{"formula": "rhombohedral MnZnCa3O6", "sg": "R-3c", "xc": "HSE06", "Heyd–Scuseria–Ernzerhof (HSE06) bulk modulus B [GPa]": 134, "HSE06 shear modulus G [GPa]": 75, "E (HSE06) [GPa]": 190}
{"formula": "monoclinic C4O2S4", "sg": "P2_1/c", "xc": "r2SCAN+rVV10", "rigidity modulus [GPa]": 7, "E [GPa]": 18}
{"formula": "tetragonal ThCeSi", "sg": "I4/mmm", "xc": "r2SCAN+rVV10", "elongation of the equilibrium morphology": 1, "equilibrium crystal shape (ECS) flatness": 1.03, "surface area fraction of the dominant form on the equilibrium crystal shape [%]": 50, "average surface energy γ_avg of the Wulff particle [J/m^2]": 1.38, "formation energy ΔE_f for a 5 nm crystallite [eV/atom]": -0.295, "equilibrium morphology sphericity": 0.93}
{"formula": "YBO3", "sg": "Pnma", "xc": "r2SCAN", "incompressibility [GPa]": 132, "expt.": "YBO3 (monoclinic pseudo-vaterite, C2/c): bulk modulus 164 GPa (high-pressure powder XRD)"}
{"formula": "chalcopyrite zinc silicon diarsenide", "xc": "HSE06+D3", "volume [Å³/atom]": 20.8}
{"formula": "tetragonal NiSr2O3F", "sg": "I4mm", "xc": "r2SCAN", "ρ_calc [g/cm3]": 5.44, "energy relative to competing phases [meV per atom]": 26, "cohesive energy [eV/atom]": 5.14, "DOS at the Fermi level [per eV per atom]": 0.20}
{"formula": "La3AgSnSe7", "sg": "P63", "xc": "r2SCAN+rVV10", "formation energy [eV/atom]": -1.64}
{"formula": "monoclinic RuGdCa2O6 (111)", "sg": "C2/m", "xc": "band alignment (HSE06, as a correction to r2SCAN+rVV10)", "remark": "about 1.1 eV less on a face of like energy", "hole barrier height Φ_h from InP (HSE06, most stable facet) [eV]": 0.53}
{"formula": "monoclinic W2NdRbO8", "sg": "C2/c", "xc": "HSE06", "remark": "4f levels left out", "calculated VBM–CBM gap [eV]": 5.30}
{"formula": "trigonal Cu2LiS2 (20-21)", "sg": "P-3m1", "xc": "r2SCAN", "work function [eV]": 5.05}
{"formula": "tetragonal Pd4CaP2", "sg": "P4_2/mnm", "xc": "r2SCAN", "net spin moment [μ_B/atom]": 0.00}
{"formula": "monoclinic Cd2BiSbO6", "sg": "P2_1", "xc": "HSE06", "calculated minimum direct band gap [eV]": 2.98, "calculated SOC-corrected band gap [eV]": 2.84}
{"formula": "PbZrO4", "sg": "P2/c", "case": "(11-1) surface, on: cation", "xc": "r2SCAN", "remark": "with the H2O split", "E_ads(H2O) on a metal or metalloid ion [eV]": -1.62, "E_ads(H2O) − E_ads(NH3) on a metal or metalloid ion [eV]": 0.00}
{"formula": "rhombohedral Cu8HfMg3", "sg": "R3m", "xc": "r2SCAN", "rigidity modulus [GPa]": 51, "E [GPa]": 134}
{"formula": "tetragonal In3AuZr4 (103)", "sg": "P4/mmm", "xc": "r2SCAN", "work function [eV]": 4.05}
{"formula": "cubic GaBi12O20 (301)", "sg": "I23", "xc": "r2SCAN+rVV10", "surface energy [J/m^2]": 0.69}
{"formula": "orthorhombic In3Rh4La2", "sg": "Cmce", "xc": "r2SCAN", "ρ_calc [g/cm3]": 9.26, "energy relative to competing phases [meV per atom]": -21, "cohesive energy [eV/atom]": 4.83, "DOS at the Fermi level [per eV per atom]": 0.42}
{"formula": "tetragonal Zn2GeSiAs4", "sg": "I-4", "xc": "r2SCAN+rVV10", "volume [Å³/atom]": 21.8}
{"formula": "rhombohedral Ho4Ba3O9", "sg": "R32", "xc": "r2SCAN+rVV10", "volume [Å³/atom]": 16.6, "expt.": "Ho4Ba3O9 (R3): volume 16.86 Å³/atom (diffraction)"}
{"formula": "orthorhombic Ho8Cr7O32P", "sg": "I222", "xc": "r2SCAN+U", "incompressibility [GPa]": 147}
{"formula": "wurtzite CdS", "sg": "P63mc", "xc": "HSE06+D3", "calculated VBM–CBM gap [eV]": 2.28, "expt.": "band gap 2.5 eV (298 K)"}
{"formula": "triclinic Fe4Y3HoGe8O28", "sg": "P1", "case": "interstitial lithium atom", "xc": "r2SCAN+U", "remark": "4f moments left out", "binding energy of an extra lithium atom to the host lattice [eV]": 1.60, "voltage for inserting one lithium atom [V]": 1.60, "ΔV_rel(Li_i) [Å³]": 12.9, "change in total magnetic moment of the cell on adding one Li atom [μ_B]": 1}
{"formula": "orthorhombic SnTi3 (110)", "sg": "Cmcm", "xc": "r2SCAN", "work function [eV]": 4.41}
{"formula": "monoclinic Ag2Ba3S4", "sg": "C2/m", "xc": "DD-r2SCANH with spin-orbit coupling", "calculated VBM–CBM gap [eV]": 3.16}
{"formula": "PrPdHg5", "sg": "P4/mmm", "case": "(112) surface", "xc": "r2SCAN", "surface energy [J/m^2]": 0.62}
{"formula": "L12 Pt3Mn", "sg": "Pm-3m", "case": "neutral manganese vacancy defect", "xc": "r2SCAN", "total magnetic moment change ΔM upon vacancy formation [μ_B]": -5.17}
{"formula": "BaLa2ZnS5", "sg": "I4/mcm", "xc": "r2SCAN", "formation energy [eV/atom]": -2.19}
{"formula": "cubic AlAu2Sc", "sg": "Fm-3m", "case": "compare: mixture", "xc": "LDA", "LDA equilibrium volume [Å³/atom]": 16.76, "LDA formation energy [eV/atom]": -0.773}
{"formula": "monoclinic Mo3Na2Te3O16", "sg": "C2", "xc": "HSE06+D3", "formation energy [eV/atom]": -1.58}
{"formula": "triclinic Ga2GeO5", "sg": "P-1", "xc": "r2SCAN", "net spin moment [μ_B/atom]": 0.00}
{"formula": "hexagonal Sn6V6Y", "sg": "P6/mmm", "xc": "r2SCAN", "calculated VBM–CBM gap [eV]": 0.00}
{"formula": "hexagonal OsSb (10-10)", "sg": "P6_3/mmc", "xc": "r2SCAN", "surface energy [J/m^2]": 1.10}